First-principles data

Calculations on NiLa2Sb (Amm2) with r²SCAN+rVV10 yield a volume of 27.3 Å³ per atom.

With PBEsol, we obtain for copper metavanadate (CuV2O6) (P-1) a volume of 12.7 Å³ per atom.

With LDA, we obtain for Mg2CaNAs (P4/mmm) a volume of 16.3 Å³ per atom.

With HSE06, we obtain for H4NiO2Br2 (C2/m) a volume of 15.2 Å³ per atom.

Calculations on Al4GaN2As3 (R3m) (+1.5% biaxial strain in the (0001) plane) with r2SCAN yield a volume of 17.9 Å³ per atom.

Calculations on Zn2SnO4 (Cmmm) with PBEsol yield a volume of 11.7 Å³ per atom.

With vdW-DF3-opt1, we obtain for WSr2CO6 (P-1) a volume of 12.0 Å³ per atom.

With LDA, we obtain for copper (Cu) (+1% biaxial strain in the (110) plane) a volume of 11.1 Å³ per atom. Measurements on unstrained Cu (Fm-3m) find a volume of 11.49 Å³/atom (180 K, diffraction).